DFT results

## MnB2 (P6/mmm), +1.5% biaxial strain in the (0001) plane
DFT-PBEsol results
volume: 7.6 Å³/atom
measured: unstrained MnB2 (P6/mmm): volume 7.93 Å³/atom (diffraction)